Formula & Symmetry & Case & observed & Functional & Theoretical VBM–CBM gap [eV] \\
\hline
cubic perovskite SrNbO$_{3}$ & - & (110) plane strained biaxially by +1.5% & - & DFT-PBE & 0.00 \\
W$_{3}$S$_{4}$Se$_{2}$ & - & two-dimensional (2D) nanosheet, uniaxial Δa/a$_{0}$ = +3%, with a the shortest lattice vector & - & HSE06@PBE & 2.25 \\
BaSrZr2O6 & P4/mmm & - & - & HSE03 & 4.50 \\
Ba$_{2}$MgF$_{6}$ & P$\bar{3}$m1 & - & - & GLLB-SC & 10.65 \\
ZnSiS$_{3}$ & Cc & under uniaxial strain of +3% in the [001] direction, other dimensions fixed & - & DFT-PBE & 2.52 \\
lanthanum lutetium oxide & P3m1 & - & LaLuO3 (Pnma): optical gap 5.6 eV (at an unstated temperature, on a single crystal) & HSEsol & 5.63 \\
ordered In$_{0.2}$Ga$_{0.8}$As & I$\bar{4}$ & - & In0.2Ga0.8As (alloy, F-43m): band gap 1.13 eV (film, 300 K, direct, epitaxial single crystal on (100) GaAs, n = 1e17 to 1e18 cm-3, electroreflectance) & GW (G0W0@PBE) & 0.99 \\
ThO2 & Pnma & - & ThO2 (Fm-3m): optical gap 6.0 eV (approximate value) & DFT-r2SCAN & 4.02 \\
corundum-type indium oxide & - & - & optical gap 3.08 eV (rhombohedral (corundum-type), from the matched diffraction card and hexagonal indexing, powder, UV-visible absorption) & revPBE+D3(BJ) & 1.22 \\
antipolar orthorhombic hafnium oxide & - & (100) plane strained biaxially by -0.8% & unstrained HfO2 (monoclinic, P21/c): band gap 5.7 eV & HSE06@PBE & 5.93 \\
ordered InP$_{0.5}$As$_{0.5}$ & P$\bar{4}$m2 & (001) plane strained biaxially by +1.5% & - & DFT-PBEsol & 0.00 \\
ordered Hf$_{0.25}$Zr$_{0.75}$N & P4/mmm & - & - & DFT-PBEsol & 0.00 \\